First-principles data

* AgGa3As2Se2 [P-4m2]: GGA-PBEsol volume 23.6 Å³ per atom
* Hf2SnS4TeSe [Cm]: rVV10 volume 26.0 Å³ per atom
* ZrTiCl5F [I4mm]: SevenNet-l3i5 (machine-learned potential) (remark: not the ground state) volume 28.3 Å³ per atom
* In2Ga4PAs5 [P3m1]: r2SCAN+SOC volume 24.2 Å³ per atom
* D019 Fe3Ga, +1.6% uniaxial strain parallel to [0001]: HISS (remark: doubtful) volume 13.5 Å³ per atom; vs observed: unstrained Fe3Ga (Pm-3m): volume 12.45 Å³/atom (diffraction)
* AgSnGaF6 [P312], external pressure of 10 GPa: GGA-PBEsol volume 13.1 Å³ per atom
* BaCaAg2As2 [P-3m1], -2% biaxial strain in the (11-20) plane: revPBE0+SOC volume 24.8 Å³ per atom
* LaCu2HgSi [I4mm]: HSE volume 19.5 Å³ per atom
* LuSc2AlO6 [R3]: mBEEF (remark: doubtful: the cell isn't fully relaxed) volume 11.4 Å³ per atom
* GaInPSb [I212121]: LDA volume 26.2 Å³ per atom
* NaLi2BrI2 [I4/mmm]: PET-MAD-S 1.6 (machine-learned potential) volume 26.8 Å³ per atom
* Al3As2Sb [I-4m2], +1.5% biaxial strain in the (110) plane: GGA-PBEsol volume 25.2 Å³ per atom